Experiment gives Pt3Ga (P4/mbm) a volume of 14.76 Å³/atom (diffraction). Calculations on L12 Pt3Ga with revTPSS yield a volume of 14.7 Å³/atom.

With DFT-PBE, we obtain for Fe3SSe2 [P3m1] a density of 4.958 g/cm³, a mean distance to the nearest neighbour of 2.291 Å, a lattice constant a of 3.707 Å, a lattice constant c of 20.12 Å and a mean distance from the Fe site to its first shell of neighbours of 2.324 Å.